Calculations on NaAu3ZrSe4 in P-43m, cubic with HLE16 yield a hole effective mass (harmonic mean over directions) of 0.743 m₀.
With HSE06, we obtain for L10 FePt in P4/mmm a volume of 14.2 Å^3/atom. Experimentally, it has a volume of 13.70 Å³/atom (diffraction).